Computed values

DFT-PBEsol run on Cu2GaAlSe4 [I-4, no. 82], +5.4% shear strain between [110] and [001] finished: lowest optical phonon at the zone centre (negative if imaginary) = 61.91 cm⁻¹
MACE-MPA-0+D3(BJ) (machine-learned potential) run on Cu2ZnIn2Se5 [Cm, no. 8] finished: lowest optical phonon at the zone centre (negative if imaginary) = 36.62 cm⁻¹
DFT-PBEsol run on MgCd3S2Se2 [R3m], -1% biaxial strain in the (0001) plane finished: lowest optical phonon at the zone centre (negative if imaginary) = 40.26 cm⁻¹
PET-OMAD-S (machine-learned potential) run on CdHgZn2Se4 [P-42m, no. 111], on the lattice of CdHgZn2S4 finished: lowest optical phonon at the zone centre (negative if imaginary) = -31.02 cm⁻¹
PET-MAD-S 1.6 (machine-learned potential) run on Mg2Pt6B [Fm-3m, no. 225] finished: lowest optical phonon at the zone centre (negative if imaginary) = 75.77 cm⁻¹
SevenNet-l3i5 (machine-learned potential) run on TiCoSi [P4/nmm, no. 129] finished: lowest optical phonon at the zone centre (negative if imaginary) = 139.4 cm⁻¹
HSE12s run on Sr4GeS5 [I4, no. 79], at 1 GPa finished: lowest optical phonon at the zone centre (negative if imaginary) = -36.91 cm⁻¹
MACE-MPA-0 (machine-learned potential) run on CuSeO3 (copper(II) selenite) [P2_1/m, no. 11] finished: lowest optical phonon at the zone centre (negative if imaginary) = -395.0 cm⁻¹
DFT-PBEsol run on MoW3O12 [Pm, no. 6], +0.8% biaxial strain in the (001) plane finished: lowest optical phonon at the zone centre (negative if imaginary) = -164.3 cm⁻¹
DFT-HSE06 run on NbVMo2 [P4/mmm, no. 123] finished: lowest optical phonon at the zone centre (negative if imaginary) = 199.2 cm⁻¹
MACE-MPA-0 (machine-learned potential) run on NiCu3 [Pm-3m, no. 221] finished: lowest optical phonon at the zone centre (negative if imaginary) = 165.6 cm⁻¹
optB88-vdW run on NbPt2 [P6/mmm, no. 191], at 12 GPa finished: lowest optical phonon at the zone centre (negative if imaginary) = 39.84 cm⁻¹
DFT-PBEsol run on Cu2HgGeSTe2Se [Cm, no. 8], on the lattice of Cu2HgSiSTe2Se finished: lowest optical phonon at the zone centre (negative if imaginary) = 27.11 cm⁻¹
SevenNet-l3i5 (machine-learned potential) run on MnZn12 [Im-3], on the lattice of MnAl12 finished: lowest optical phonon at the zone centre (negative if imaginary) = 44.75 cm⁻¹
HSE06+D3 run on H5NBr2 [Imm2, no. 44], at 4 GPa finished: lowest optical phonon at the zone centre (negative if imaginary) = 87.60 cm⁻¹
MACE-MPA-0 (machine-learned potential) run on WPtCu [P4/nmm, no. 129], -1% biaxial strain in the (110) plane finished: lowest optical phonon at the zone centre (negative if imaginary) = 40.81 cm⁻¹
rVV10 run on 3R-WS2 [R3m], +1.2% shear strain between [11-20] and [1-100] finished: lowest optical phonon at the zone centre (negative if imaginary) = 279.3 cm⁻¹
MACE-MPA-0 (machine-learned potential) run on Ti4Ta4SiGe3 [Amm2, no. 38] finished: lowest optical phonon at the zone centre (negative if imaginary) = -51.21 cm⁻¹
DFT-PBEsol run on FeCoB2 [Imm2, no. 44], on the lattice of FeRuB2 finished: lowest optical phonon at the zone centre (negative if imaginary) = 199.0 cm⁻¹
DFT-r2SCAN run on Rb3NbSeTe3 [R3m, no. 160], +2.4% biaxial strain in the (0001) plane, other dimensions held finished: lowest optical phonon at the zone centre (negative if imaginary) = 30.14 cm⁻¹, mean electronic relative permittivity = 4.252, long-wavelength refractive index (mean over directions) = 2.062
PET-OMat-S (machine-learned potential) run on NaAg2ScCl6 [R3, no. 146] finished: lowest optical phonon at the zone centre (negative if imaginary) = 22.75 cm⁻¹
non-SCC DFTB (tight binding) run on pyrite-type silicon dioxide, at 6 GPa finished: lowest optical phonon at the zone centre (negative if imaginary) = 378.9 cm⁻¹
MACE-MPA-0 (machine-learned potential) run on TlNbO3 (thallium metaniobate) [R3m, no. 160] finished: lowest optical phonon at the zone centre (negative if imaginary) = 93.02 cm⁻¹
PET-OMat-S (machine-learned potential) run on MgAlPSe [R3m] finished: lowest optical phonon at the zone centre (negative if imaginary) = 75.60 cm⁻¹
DFT-HSE06 run on InAlBSb3 [P3m1, no. 156] finished: lowest optical phonon at the zone centre (negative if imaginary) = 38.18 cm⁻¹
DFT-HSE06 run on MgZn2S3 [P3m1] finished: lowest optical phonon at the zone centre (negative if imaginary) = 40.50 cm⁻¹
DFT-PBEsol run on HfTaN [P3m1, no. 156], on the lattice of HfZrN finished: lowest optical phonon at the zone centre (negative if imaginary) = 85.06 cm⁻¹, resistivity from phonons at 300 K (in the basal plane) = 41.33 μΩ cm, resistivity from phonons at 300 K (along c) = 25.41 μΩ cm, electron-phonon coupling constant λ = 0.276, electrons' mean free path at 300 K = 8.514 nm
DFT-PBEsol run on YVO4 [I41/amd] finished: lowest optical phonon at the zone centre (negative if imaginary) = 87.86 cm⁻¹, mean lattice thermal conductivity at 300 K = 8.580 W/(m K), lattice thermal conductivity across the c axis at 300 K = 7.553 W/(m K), lattice thermal conductivity along the c axis at 300 K = 10.63 W/(m K), mean lattice thermal conductivity at 300 K with a single isotope of each element = 8.588 W/(m K) [measured: thermal conductivity 8.9 W/(m K) (in the basal plane, 295 K, quasi-one-dimensional flash method), thermal conductivity 12.1 W/(m K) (along c, 295 K, quasi-one-dimensional flash method)]
PET-OMat-S (machine-learned potential) run on RhPtAs [F-43m, no. 216] finished: lowest optical phonon at the zone centre (negative if imaginary) = 153.5 cm⁻¹
DFT-r2SCAN run on GaScIn2N4 [Cm, no. 8], -1% biaxial strain in the (100) plane finished: lowest optical phonon at the zone centre (negative if imaginary) = 110.7 cm⁻¹
vdW-DF-C09 run on NaScSeTe [R3m, no. 160] finished: lowest optical phonon at the zone centre (negative if imaginary) = 109.0 cm⁻¹
DFT-PBEsol run on AlNbO4 (aluminium niobate) [I4_1md, no. 109], +2.25% shear strain between [001] and [100] finished: lowest optical phonon at the zone centre (negative if imaginary) = 66.28 cm⁻¹